Calculated properties

Crystal; Space group; System; Functional; Result; observed
smithsonite (ZnCO3); R-3c; at 4.5 GPa; HSE06; theoretical E_gap 5.9 eV; -
CdSnF6; Fm-3m; -; MS1; theoretical E_gap 4.3 eV; -
ordered Cs0.5Rb0.5Br; #166; -; HSE06; theoretical min. direct gap 5.448 eV; -
coesite (SiO2); -; (010) biaxial strain, ε = +1%; Vashishta (force field); volume 12 Å3/atom; unstrained SiO2 (C2/c): volume = 12.71 Å³/atom (diffraction)